HSE06 run on TiRhAs (space group No. 216) finished: average volume per atom = 16.5 Å^3/atom; vs experiment: TiRhAs (Pnma): volume 14.88 Å³/atom (diffraction)
GGA-PBEsol run on NiP₂ (space group No. 58) finished: vt (polycrystal) = 4.170 km s⁻¹, Debye temperature from elastic wave velocities = 581.2 K
r²SCAN run on Ca3PbF8 (space group Pm-3m) finished: average volume per atom = 14.4 Å^3/atom
RS-DDH run on BaSrB2S5 (space group P1) finished: computed lowest direct band-gap energy E_dir = 4.349 eV
GAM run on Al₅AsSb₄ (space group No. 160) finished: lowest ω_opt(Γ) (< 0 if imaginary) = 39.97 1/cm
HSE06 run on LaAlSeS (space group No. 6), biaxially strained by +0.8% in the (001) plane finished: lowest ω_opt(Γ) (< 0 if imaginary) = 120.1 1/cm
N12 run on Ga₅P₃Sb₂ (space group No. 160) (remark: without LO-TO splitting) finished: ω_max(Γ) = 362 1/cm
r2SCAN+D3(BJ)-ATM run on Y₂InGaN₄ (space group No. 38) finished: enthalpy of formation = -0.93 eV/atom
r²SCAN run on In₄AlPSb₄ (space group No. 160) finished: average volume per atom = 32.1 Å^3/atom
LDA run on Zr₈CuRuRh₂ (space group No. 139) finished: average volume per atom = 18.2 Å^3/atom
r²SCAN run on Na₂SnTeO₆ (space group No. 146), under uniaxial strain of +2% in the [0001] direction, other dimensions fixed (remark: without LO-TO splitting) finished: ω_max(Γ) = 672 1/cm
MACE-MPA-0 (machine-learned potential) run on D022 VPt₃ (space group No. 139), biaxially strained by +3% in the (100) plane (remark: without LO-TO splitting) finished: ω_max(Γ) = 163 1/cm
r²SCAN run on pseudobrookite-type MgTi₂O₅ (remark: without LO-TO splitting) finished: ω_max(Γ) = 790 1/cm; vs experiment: highest zone-centre phonon 784 cm⁻¹ (at room temperature, by Raman spectroscopy, on a powder)
GGA-PBEsol run on MgZn₂SSe₂ (space group No. 71) finished: average volume per atom = 18.0 Å^3/atom
r2SCAN+D3(BJ)-ATM run on Sc₂N (space group No. 186), biaxially strained by +2.4% in the (112̄0) plane finished: density of states N(E) averaged over approximately EF ± 0.2 eV = 0.739 states/eV per atom, strain energy = 12.96 meV atom⁻¹, average in-plane stress (σxx + σyy)/2 (tensile > 0) = 5.294 GPa
rev-vdW-DF2 run on Ti₃MoGe₂ (space group No. 164) finished: density of states N(E) averaged over approximately EF ± 0.2 eV = 0.737 states/eV per atom
r²SCAN run on η-AuSn₄ (space group No. 68), uniaxial strain ∥ [001]: -1.6% finished: average volume per atom = 25.4 Å^3/atom; vs experiment: unstrained AuSn4 (Aea2): volume 24.84 Å³/atom (diffraction)
MACE-MPA-0 (machine-learned potential) run on Sr2Hf3S8 (space group C2/m) finished: average volume per atom = 25.8 Å^3/atom
r²SCAN run on SrBiAsO₆ (space group No. 149) finished: static εr = 11.0
RPA@PBEsol run on V₂PdC (space group No. 160) (remark: doubtful: it includes the strain energy of another functional's geometry) finished: enthalpy of formation = -0.45 eV/atom
r²SCAN run on Cs₅K₃S₂Se₂ (space group No. 8), uniaxial strain ∥ [100]: -2.4% finished: unit cell dimension a = 18.43 Å, lattice constant b = 5.772 Å, unit cell dimension c = 9.924 Å, ρ = 3.205 g/cm³, mean nearest-neighbor separation = 3.377 Å, shortest bond length from S to its first coordination sphere = 3.251 Å
PBEsol+DMFT run on ZnNi2Ga (space group P4/mmm) finished: highest long-lived on-site d-electron moment in the paramagnetic (PM) phase = 0.071 Bohr magnetons, highest instantaneous on-site magnetic moment of the d electrons = 0.951 Bohr magnetons, mass enhancement m*/m = 1.302
MACE-MPA-0+D3(BJ) (machine-learned potential) run on BeZn₃Te₄ (space group No. 160) finished: lowest ω_opt(Γ) (< 0 if imaginary) = 31.49 1/cm
HSE06 run on Pb2BiNbO6 (space group P4/mmm) (remark: doubtful: it includes the strain energy of another functional's geometry) finished: enthalpy of formation = -1.36 eV/atom
MACE-MPA-0 (machine-learned potential) run on BaAgSnSb (space group No. 63) finished: bulk modulus K = 39 GPa
GGA-PBEsol run on LaPt2Ge2 (space group I4/mmm), on the lattice of LaFe2Ge2 (remark: without LO-TO splitting) finished: ω_max(Γ) = 325 1/cm
LDA run on BaAl₂Se₂Te₂ (space group No. 66), uniaxial strain ∥ [100]: +1% finished: computed VBM–CBM gap = 1.97 eV
SevenNet-0 (machine-learned potential) run on Na₅BiF₈ (space group No. 12) finished: lowest ω_opt(Γ) (< 0 if imaginary) = 47.99 1/cm
r²SCAN run on Ru₂CuPtO₈ (space group No. 71), biaxially strained by -1% in the (100) plane finished: lowest ω_opt(Γ) (< 0 if imaginary) = 46.88 1/cm
GGA-PBEsol run on Sr₂CuZnO₄ (space group No. 123), biaxially strained by -1% in the (001) plane finished: density of states N(E) averaged over approximately EF ± 0.2 eV = 0.083 states/eV per atom, strain energy = 2.169 meV atom⁻¹, average in-plane stress (σxx + σyy)/2 (tensile > 0) = -2.281 GPa
LDA run on TiP (space group No. 225) finished: average volume per atom = 14.6 Å^3/atom
WC run on perovskite-type LaRh₃B finished: density of states N(E) averaged over approximately EF ± 0.2 eV = 0.730 states/eV per atom